Benchmark for PbCu3TeO7 (Pnma)

### Volume
| source | value | notes |
|---|---|---|
| r2SCAN | 12.27 Å³/atom | calculated |
| r2SCAN+U | 12.29 Å³/atom | calculated |
| experiment | 12.23 Å³/atom | diffraction |